Bi2FeGaO6 (space group R3); r2SCAN+U, quasi-harmonic to first order; r2SCAN+U mean linear CTE at room temperature 9.8 ×10⁻⁶ K⁻¹; mean linear thermal expansion coefficient from 300 to 1000 K calculated with r2SCAN+U 10.7 ×10⁻⁶ K⁻¹; r2SCAN+U Grüneisen parameter γ at room temperature 1.13; αK_T at room temperature from r²SCAN+U 3.09 MPa/K
MgNi4O8 (space group R-3m); r2SCAN+U, quasi-harmonic to first order; r2SCAN+U mean linear CTE at room temperature 6.8 ×10⁻⁶ K⁻¹; mean linear thermal expansion coefficient from 300 to 1000 K calculated with r2SCAN+U 8.6 ×10⁻⁶ K⁻¹; r2SCAN+U Grüneisen parameter γ at room temperature 0.76; αK_T at room temperature from r²SCAN+U 2.08 MPa/K
CuMnO2 (space group C2/m); r2SCAN+U, quasi-harmonic to first order; r2SCAN+U mean linear CTE at room temperature 7.4 ×10⁻⁶ K⁻¹; mean linear thermal expansion coefficient from 300 to 1000 K calculated with r2SCAN+U 8.6 ×10⁻⁶ K⁻¹; r2SCAN+U Grüneisen parameter γ at room temperature 0.86; αK_T at room temperature from r²SCAN+U 2.38 MPa/K
double perovskite Tb2NiMnO6; r2SCAN+U, quasi-harmonic to first order; r2SCAN+U mean linear CTE at room temperature 7.5 ×10⁻⁶ K⁻¹; mean linear thermal expansion coefficient from 300 to 1000 K calculated with r2SCAN+U 8.92 ×10⁻⁶ K⁻¹; r2SCAN+U Grüneisen parameter γ at room temperature 1.46; αK_T at room temperature from r²SCAN+U 4.28 MPa/K
Cr2MoO6 (space group P42/mnm); r2SCAN+U, quasi-harmonic to first order; r2SCAN+U mean linear CTE at room temperature 4.4 ×10⁻⁶ K⁻¹; mean linear thermal expansion coefficient from 300 to 1000 K calculated with r2SCAN+U 5.8 ×10⁻⁶ K⁻¹; r2SCAN+U Grüneisen parameter γ at room temperature 1.00; αK_T at room temperature from r²SCAN+U 2.87 MPa/K
calcite-type FeBO3; r2SCAN+U, quasi-harmonic to first order; r2SCAN+U mean linear CTE at room temperature 6.3 ×10⁻⁶ K⁻¹; mean linear thermal expansion coefficient from 300 to 1000 K calculated with r2SCAN+U 7.8 ×10⁻⁶ K⁻¹; r2SCAN+U Grüneisen parameter γ at room temperature 1.21; αK_T at room temperature from r²SCAN+U 3.46 MPa/K; lattice thermal expansion coefficient d(ln a)/dT at room temperature (r²SCAN+U) 3.2 ×10⁻⁶ K⁻¹; axial thermal expansivity α_b (r²SCAN+U, T = 300 K) 3.2 ×10⁻⁶ K⁻¹; vs observed: linear thermal expansion coefficient 8 10⁻⁶/K (powder, 295 to 903 K, high-temperature X-ray diffraction)